rhombohedral MgSrS2 (#166), +2% uniaxial strain along [11-20], other dimensions held by HSE06@PBE → computed band gap 3.74 eV
monoclinic BiSn2Sb3Te8 (#8), -0.75% biaxial strain in the (100) plane by PBE → computed band gap 0.22 eV
orthorhombic ordered InAs0.5Sb0.5 (#21), -0.5% uniaxial strain along [100] by LDA → computed band gap 0.00 eV; vs lab value: InAs0.5Sb0.5 (alloy, zinc blende, F-43m): band gap 0.11 eV (film, 5 K, magneto-infrared transmission)
tetragonal ordered PbZr0.5Hf0.5O3 (#99), on the lattice of Pb2ZrTiO6 by HSE06 → computed band gap 3.26 eV